Calculated properties

formula & symmetry & system & theory & average volume per atom [Å^3/atom] & experiment \\
\hline
Ag$_{3}$SO$_{4}$F & P$\bar{4}$3m & under biaxial strain of -1.2% in the (001) plane & PBEsol & 13 & - \\
TaWN$_{2}$ & Imm2 & - & MACE-MPA-0 (machine-learned potential) & 10 & - \\
Nb$_{6}$Fe$_{7}$ & R$\bar{3}$m & - & PBEsol & 13 & - \\
InMoN$_{2}$ & R$\bar{3}$m & - & r2SCAN & 13 & - \\
V3FeAl2C2 & P3m1 & - & PET-OMat-S (machine-learned potential) & 12 & - \\
CsNa2As & R3m & - & PBEsol & 36 & - \\
BiTlSeTe & P$\bar{6}$m2 & - & LDA & 30 & - \\
chalcopyrite CuGaSe2 & I-42d & - & SevenNet-0 (machine-learned potential) & 23 & volume 21.76 Å³/atom (293 K, diffraction) \\